Calculated properties

The (110) surface of Fr2NaFeCl6 [Fm-3m] (11.0 Å film) was studied in optPBE-vdW, where its total magnetic moment per atom equals 0.50 μB/atom.
The (010) face of Bi2 Fe1 O6 Sn1 [P21/c, #14] (12.0 Å film) was studied in DFT (r2SCAN), where its total magnetic moment per atom equals 0.40 μB/atom.
Within r2SCAN+D3(BJ), a nanosheet of Hf1 S6 V1 Zr1 [R3, #146] (1 layer) is found to have a total magnetic moment per atom of 0.11 μB/atom.
Within DFT-PBEsol, Cs1 P2 S7 V1 [C2, #5] is found to have a total magnetic moment per atom of 0.18 μB/atom.
Within DFT (r2SCAN), Co2 Fe1 Ni2 [Cm, #8] is found to have a total magnetic moment per atom of 1.55 μB/atom.
In experiments on HoH3O3 (P63/m), the saturation moment per atom is 1.086 μB (single crystal, along c, saturation magnetization in fields up to 14 kG). HoH3O3 [P63/m] was studied in mTASK, where its total magnetic moment per atom equals 0.57 μB/atom.
Within DFT-PBEsol, the (100) face of Ge2 La1 Mn1 Ti1 [I-4m2, #119] (8.1 Å film) (remark: doubtful) is found to have a total magnetic moment per atom of 0.33 μB/atom.
Within DFT-PBEsol, a (010) film of Fe5Ni (about 15 Å thick ({110} on the underlying cubic axes), with Ru for the outermost Fe) (remark: doubtful) is found to have a total magnetic moment per atom of 0.35 μB/atom.
Within PBEsol+SOC, U2RhC2 [I4/mmm] (remark: doubtful) is found to have a total magnetic moment per atom of 0.18 μB/atom.
Fe5 Ga1 V4 [P4/mmm, #123] was studied in DFT-PBEsol, where its total magnetic moment per atom equals 0.23 μB/atom.
Au4 Fe1 Mn1 Zn2 [P4/mmm, #123] was studied in DFT (LDA), where its total magnetic moment per atom equals 0.84 μB/atom.
The (100) face of Co1 Ni5 Rh4 [C2/m, #12] (6.4 Å film) was studied in DFT-PBEsol, where its total magnetic moment per atom equals 0.90 μB/atom.
Within DFT-PBEsol, a (10-10) film of FePt2 (about 15 Å thick, with Os for the outermost Fe) is found to have a total magnetic moment per atom of 0.95 μB/atom.
The (110) surface of HfVAu4 [P4/mmm] (4.9 Å film) was studied in DFT (r2SCAN), where its total magnetic moment per atom equals 0.42 μB/atom.
A sheet of Zr2VSe6 [R-3] (1 layer) was studied in rVV10, where its total magnetic moment per atom equals 0.12 μB/atom.
Within MS1, the (100) face of Ca1 Co2 Sn2 [I4/mmm, #139] (8.3 Å film) is found to have a total magnetic moment per atom of 0.61 μB/atom.
Within r2SCAN+D3(BJ), Rb2TiF5 [Immm] is found to have a total magnetic moment per atom of 0.12 μB/atom.
Within SCAN+rVV10, the (110) face of wolframite-type iron(II) molybdate [P2/c, #13] (10.7 Å film) (remark: doubtful) is found to have a total magnetic moment per atom of 0.65 μB/atom.
The (010) face of Fe2 Pt3 [Fdd2, #43] (12.9 Å film) was studied in hybrid DFT (HSE06) (remark: doubtful: the cells may be in different spin or electronic states, so their differences needn't come from the stated change), where its total magnetic moment per atom equals 1.59 μB/atom.
Within DFT-PBEsol, Ba3Nb2CrO9 [P-3m1] is found to have a total magnetic moment per atom of 0.13 μB/atom.
Within DFT-PBEsol, a (101) surface slab of Co2 Fe2 Pd1 (about 11 Å thick (on the ordered crystal's own axes), with Pt for the outermost Co) (remark: doubtful: the cells may differ in a second way, such as a distortion that only some of them made, so their differences needn't come from the stated change) is found to have a total magnetic moment per atom of 1.73 μB/atom.
Within N12, the (001) face of copper(II) tungstate [P21/c, #14] (7.9 Å film) (remark: not the ground state) is found to have a total magnetic moment per atom of 0.16 μB/atom.
Within mBEEF, the (100) face of Ni1 Rh1 [I41/amd, #141] (5.4 Å film) (remark: doubtful) is found to have a total magnetic moment per atom of 0.83 μB/atom.
Within DFT-PBEsol, the (010) face of As1 Cr1 Pd1 [Pnma, #62] (3.8 Å film) is found to have a total magnetic moment per atom of 1.11 μB/atom.
Within v2-sregTM, the (0001) face of Co3 Fe4 [R-3m, #166] (17.0 Å film) is found to have a total magnetic moment per atom of 2.34 μB/atom.
The (110) face of Heusler TiCo2Al [Fm-3m, #225] (6.1 Å film) was studied in WC, where its total magnetic moment per atom equals 0.00 μB/atom.
Within DFT-PBEsol, the (101) face of tetragonal diiron boride [I4/mcm, #140] (4.8 Å film) is found to have a total magnetic moment per atom of 1.38 μB/atom.
Within hybrid DFT (HSE06), the (110) face of Co1 Pt4 [I4/m, #87] (12.9 Å film) is found to have a total magnetic moment per atom of 0.82 μB/atom.
The (110) face of Co4 Fe1 Ga5 [P4/mmm, #123] (8.0 Å film) was studied in hybrid DFT (HSE06), where its total magnetic moment per atom equals 0.87 μB/atom.
The (100) surface of CoNi2Zn [I4/mmm] (3.5 Å film) was studied in DFT (LDA), where its total magnetic moment per atom equals 0.63 μB/atom.
Within DFT (r2SCAN), Co3 Fe2 Mn2 [Imm2, #44] is found to have a total magnetic moment per atom of 2.30 μB/atom.
The (11-20) face of Co2 Fe2 Ni1 [R3m, #160] (6.2 Å film) was studied in DFT-PBEsol, where its total magnetic moment per atom equals 1.89 μB/atom.